Computed values

akimotoite (MgSiO<sub>3</sub>) (R-3) (-4.5% [1-100] uniaxial strain) was studied in AK13, where its calculated smallest direct gap equals 8.225 eV. Experimentally, unstrained MgSiO3 (enstatite, Pbca) has a band gap of 8.8 eV (300 K, normal-incidence specular reflectance). dry ice (CO<sub>2</sub>) was studied in rVV10, where its calculated smallest direct gap equals 6.493 eV. Within revM06, BiSeO (I4/mmm) is found to have a calculated smallest direct gap of 2.909 eV. Fe<sub>2</sub>Si<sub>8</sub>As<sub>3</sub>P<sub>5</sub> (P1) (P1 atomic arrangement with 58% mixed pairs) was studied in HSE06, where its calculated smallest direct gap equals 1.986 eV. Within HSE06, MgMoO<sub>4</sub> (C2/c) is found to have a calculated smallest direct gap of 4.152 eV. In experiments on MgMoO4 (C2/m), the optical gap is 4.97 eV (the energy at which the edge's Urbach tails converge, from 100 to 500 K, by optical absorption, on a single crystal). Within B3PW91, Ca<sub>2</sub>Si<sub>3</sub>O<sub>8</sub> (C2/m) is found to have a calculated smallest direct gap of 6.951 eV and a median energy of the optical transitions of 14.94 eV. LiLa<sub>2</sub>O<sub>3</sub>H (Immm) was studied in rVV10, where its calculated smallest direct gap equals 2.710 eV. Within HSE06+D3(BJ), C<sub>18</sub>H<sub>4</sub>Cl<sub>4</sub>As<sub>4</sub>S<sub>4</sub> (P-1) (P = 2 GPa) is found to have a calculated smallest direct gap of 1.631 eV.